DFT results

Crystal & Space group & System & experiment & Method & Remark & Result \\
\hline
tetragonal PbSnO2 & P4mm & - & - & HSE06@PBE & - & theoretical band-gap energy 1.23 eV \\
delta′-NbN & P63/mmc & - & volume = 10.55 Å³/atom (diffraction) & PBE & - & volume per atom 10.7 Å^3/atom \\
chalcopyrite silver indium disulfide & I-42d & (110) surface plane, 8.4 Å thin film & - & PBE & - & electron affinity 4.64 eV \\
B2 MnZn & - & point defect Au_Zn, 1-in-16 replacement & - & PBE & - & energy of substitution -0.16 eV \\
TaNbW6Si6Ge2 & Fmm2 & - & - & rSCAN & - & theoretical band-gap energy 0.00 eV \\
tetragonal copper cadmium germanium selenide & - & neutral point defect V_Cd, 32-atom cell, μ_i = μ_i(pure element) & - & r2SCAN & - & defect formation enthalpy ΔH_f 1.89 eV \\
orthorhombic Sc2AlInN4 & Pmm2 & - & - & PBEsol & - & mass per unit volume 5.471 g/cm^3; nearest-neighbor distance averaged over all atoms 2.168 Å; unit-cell edge length a 3.138 Å; unit-cell edge length b 4.472 Å; unit-cell edge length c 6.224 Å; mean In–neighbor distance (6 nearest neighbors) 2.250 Å \\
alpha-gallium germanium telluride & - & ultrathin sheet, 1L nanosheet & - & PBE+D3(BJ) & - & cleaving energy 0.33 J m-2 \\
trigonal InGa2PAs2 & P3m1 & - & - & PBEsol & - & theoretical electronic gap between occupied and empty levels 0.026 eV \\
NbVO5 & Cm & - & - & PBE & - & theoretical band-gap energy 1.80 eV \\
YNbO4 & P2/c & neutral O vacancy (4-fold site), 24-atom cell & undoped YNbO4 (C2/c): band gap = 4.1 eV (powder, absorption edge and luminescence excitation) & PBE & - & theoretical widest gap in the density of states around E_F 2.228 eV; theoretical electronic gap between occupied and empty levels 0.849 eV \\
L12 hafnium trialuminide & - & - & - & r2SCAN & doubtful & average Fermi velocity 8.011 10⁵ m/s \\
monoclinic HfZrSeS5 & Pm & - & - & HSE06@PBE & - & theoretical band-gap energy 1.37 eV \\
fcc ytterbium & Fm-3m & - & band gap = 0 eV (a metal, no gap) & r2SCAN & 4f levels left out & theoretical band-gap energy 0.00 eV \\
tetragonal ordered Hf0.2Ti0.8N & I4/m & - & - & TPSS & - & mean density of states in a window of roughly ±0.4 eV centred on E_F 0.428 states/eV per atom \\
orthorhombic titanium monosilicide (TiSi) & Cmmm & point defect Ge_Si, 6.25% Ge doping & - & PBEsol & - & mean density of states in a window of roughly ±0.4 eV centred on E_F 0.599 states/eV per atom \\
Cu2ClBr & Pmc21 & - & - & PBEsol & - & volume per atom 20.1 Å^3/atom \\
rhombohedral InGa2Al2As5 & R3m & (11-20) surface plane, 4.1 Å thin film & - & PBEsol & - & theoretical minimum direct band gap 1.796 eV \\
FePd2Co3Ni3 & P31m & - & - & PBEsol & - & volume per atom 11.6 Å^3/atom \\
cubic Ba2TiSnO6 & Fm-3m & point defect Bi_Sn, 1-in-4 replacement & - & r2SCAN & - & energy of substitution 3.22 eV \\
cubic HfRh3 & Pm-3m & neutral point defect V_Rh, supercell of 32 atoms & - & PBE & - & average nearest-neighbor outward relaxation at the defect site -0.013 Å; maximum host-atom displacement Δr_max 0.045 Å \\
heazlewoodite (nickel subsulphide) & - & (10-11) surface plane, 4.1 Å thin film & - & r2SCAN+rVV10 & - & mean density of states in a window of roughly ±0.2 eV centred on E_F 0.730 states/eV per atom \\
monoclinic ordered Ge1.5Si1.5N4 & C2 & neutral point defect V_Ge (site 2 of 2), 28-atom cell, μ_i = μ_i(pure element) & - & MACE-MPA-0 (machine-learned potential) & - & defect formation enthalpy ΔH_f 8.53 eV \\
cubic Hf4CN3 & Pm-3m & point defect P_C, 25% P doping & - & PBE & doubtful: the k-mesh, or the interpolation on it, may be too coarse & mean density of states in a window of roughly ±0.4 eV centred on E_F 0.298 states/eV per atom \\